First-principles data

LaYCdZn (P4mm, No. 99) / DFT-r2SCAN / density of states within about 0.2 eV of the Fermi energy 1.026 states/eV per atom / average electron speed at the Fermi level 2.301 10⁵ m/s / free-carrier plasma energy averaged over all directions 2.938 eV / in-plane Drude plasma frequency 2.931 eV / Drude ħω_p (c-axis component) 2.952 eV / (ρλ)_avg over directions 17.96 10⁻¹⁶ Ω m²
VIrCo (P63/mmc, No. 194), (0001) plane strained biaxially by -0.75% / DFT-r2SCAN (remark: without LO-TO splitting) / highest-frequency Γ mode without LO–TO splitting 311 cm⁻¹
Ni2In-type SrF2 (P63/mmc) / DFT (LDA) / formation enthalpy -4.05 eV per atom; vs measured: SrF2 (Fm-3m): formation enthalpy = -1215 kJ/mol, or -4.198 eV/atom (298 K)
L12 Pt3Cd / DFT-HSE06 / volume 16.0 A^3/atom
FeGa2Si (P63/mmc, No. 194) / PBEsol+SOC / density of states within about 0.2 eV of the Fermi energy 0.406 states/eV per atom
SrCdSn2O6 (R3, No. 146) / DFT-HSE06 / calculated energy band gap 3.27 eV
rock-salt cadmium sulphide (Fm-3m, No. 225), (110) plane strained biaxially by +0.5% / HISS (remark: without LO-TO splitting) / highest-frequency Γ mode without LO–TO splitting 128 cm⁻¹; vs measured: CdS (F-43m): highest zone-centre phonon = 246 cm⁻¹ (film, 4.1 nm, 100 K, in situ resonant Raman)
Pd6CuAu2Zn3 (Cmmm, No. 65) / DFT-HSE06 / calculated energy band gap 0.00 eV